Computed values

crystal  space group  system  functional  result  expt.
ZnS  P63mc  uniaxially strained by +2.4% along [11-20], zero transverse strain  DFT (r2SCAN)  calculated E_g (direct) 2.579 eV  unstrained ZnS (sphalerite, F-43m): band gap = 3.6 eV (at Γ)
CsCuSe  P63/mmc  -  hybrid DFT (HSE06)  calculated E_g (direct) 1.402 eV; median of the energy distribution of optical transitions 5.842 eV  -
In2GaP2As  Cm  -  hybrid DFT (HSE06)  calculated E_g (direct) 1.227 eV; m_h* (harmonic average over directions) 0.173 m₀  -
NaBeAs  P63/mmc  -  hybrid DFT (HSE06)  calculated E_g (direct) 2.189 eV  -
β-TaNO  P21/c  at 10 GPa  hybrid DFT (HSE06)  calculated E_g (direct) 3.352 eV  TaNO (P21/c) at ambient pressure: smallest direct gap = 2.67 eV (powder, optical)
SrMg2Sb2O8  R-3  -  AM05  calculated E_g (direct) 2.317 eV  -
CdMg2S2Se  R3m  -  hybrid DFT (HSE06)  calculated E_g (direct) 2.618 eV  -
Hf4ZrTiS2Se10  P1  +3% isotropic strain within the (001) plane  HSE06+D3(BJ)  calculated E_g (direct) 1.131 eV  -